First-principles data

Fe2SbTe (P-6m2), +1.6% uniaxial strain along [0001] by PET-OMat-S (machine-learned potential) → volume 18 Å³ per atom
baddeleyite-type TiO2 by LDA → energy relative to the P42/nmc structure -92.05 meV/atom
In2MnPbTe4 (No. 121) by PBEsol → density 7.316 g/cm³, mean distance to the nearest neighbour 2.867 Å, lattice constant a 7.477 Å, lattice constant c 8.137 Å, mean distance from the Pb site to its 4 nearest neighbours 3.316 Å
Hg2ZnTe3 (No. 44), +3% uniaxial deformation along [010], cell otherwise fixed by LDA → computed band gap 0.0 eV
W6PtAl (No. 115) by PET-OMat-S (machine-learned potential) → bulk modulus 260 GPa
EuBi3 (No. 123) by PBEsol → volume 30 Å³ per atom
LaCo4In4 (No. 194) by PBE → lattice constant a 4.409 Å, lattice constant c 19.89 Å
SiC (No. 156), +3% uniaxial deformation along [0001], cell otherwise fixed by PBEsol (remark: without LO-TO splitting) → highest zone-center phonon frequency 870 cm⁻¹ [lab value: unstrained SiC (3-layer polytype, F-43m): highest zone-centre phonon 795 cm⁻¹ (Raman)]
Sc2YGa3N6 (No. 8) by PBE → formation energy -0.8 eV per atom
Cd3In (No. 221) by r²SCAN → lowest optical phonon at the zone centre (negative if imaginary) 56.37 cm⁻¹
Ag3AuCl4 (No. 139) by LDA → density of states within about 0.2 eV of the Fermi level 0.094 states/eV per atom
NaCrO2 (No. 12), ε_biax = +1.5% in the (001) plane by PBEsol → net magnetic moment 0.0 μB per atom
InSe, ultrathin sheet by HSE06@PBE → electron affinity 4.0 eV
Ta2NbN3 (No. 143) by r²SCAN → lattice constant a 5.216 Å, lattice constant c 5.819 Å, density 12.03 g/cm³, mean distance to the nearest neighbour 2.085 Å
Ga3InAs4 (No. 156) by PBEsol → density 5.391 g/cm³, mean distance to the nearest neighbour 2.475 Å, lattice constant a 4.062 Å, lattice constant c 13.44 Å, mean distance from the As site to its 4 nearest neighbours 2.500 Å
ZrSi3O8 (Fmm2), -3% uniaxial strain along [001], other dimensions held by HSE06@PBE → computed smallest direct gap 6.625 eV
BaPbRu2O6 (No. 132) by SevenNet-l3i5 (machine-learned potential) → volume 13 Å³ per atom
Sr3Ge2As4 (No. 14), ε_biax = -2% in the (001) plane by PBEsol → volume 26 Å³ per atom [lab value: unstrained Sr3Ge2As4 (P21/c): volume 27.21 Å³/atom (diffraction)]
LiAg (No. 221), at the lattice parameters of ScAg by r²SCAN → density of states within about 0.2 eV of the Fermi level 0.294 states/eV per atom, mean Fermi velocity 9.322 10⁵ m/s
IrNi3Ge2Si2 (No. 6) by MACE-MPA-0 (machine-learned potential) → formation energy -0.4 eV per atom
Mg5CuO6 (Cmmm), at 5 GPa by PBEsol → density of states within about 0.4 eV of the Fermi level 0.161 states/eV per atom, spin polarisation near the Fermi level -16.07 %, largest spin moment on one atom 0.306 μB
Ti3Si3N8 (Pm) by HSE06 → computed band gap 2.8 eV
Mg2SnSiAs4 (No. 82), ε_biax = -2% in the (110) plane by HSE06 → computed smallest direct gap 1.915 eV
Tl3SbS3 (R3m) by PET-MAD-S 1.6 (machine-learned potential) → volume 29 Å³ per atom
SnO, ultrathin sheet by LDA → electron affinity 2.8 eV
AgIn (No. 187), +1% [11-20] uniaxial strain by LDA → density of states within about 0.2 eV of the Fermi level 0.277 states/eV per atom, energy relative to the unstrained cell 0.305 meV/atom, uniaxial stress, positive in tension 0.513 GPa
TaNb2AsO10 (Pm) by HSE06 → computed smallest direct gap 2.243 eV
In2Ga3AlP6 (No. 156), at the lattice parameters of In2Ga3AlAs6 by r2SCANh → computed band gap 1.3 eV
LaBi2 (No. 65) by MACE-MPA-0 (machine-learned potential) → shear modulus (Hill average) 14.73 GPa, Young's modulus (Hill average) 40.07 GPa, Poisson's ratio (Hill average) 0.360, longitudinal speed of sound in a polycrystal 2.677 km/s, transverse speed of sound in a polycrystal 1.252 km/s, elastic Debye temperature 131.1 K
CsMnBi (No. 129) by r²SCAN → net magnetic moment 0.0 μB per atom
WMoTe4 (No. 187), +3% (0001) biaxial strain, out-of-plane dimension fixed by rev-vdW-DF2 → mean distance to the nearest neighbour 2.763 Å, shortest distance from Mo to its first shell of neighbours 2.761 Å, longest distance from Mo to its first shell of neighbours 2.761 Å
HfSnSi2O8 (No. 119) by HSE06@PBE → computed band gap 4.4 eV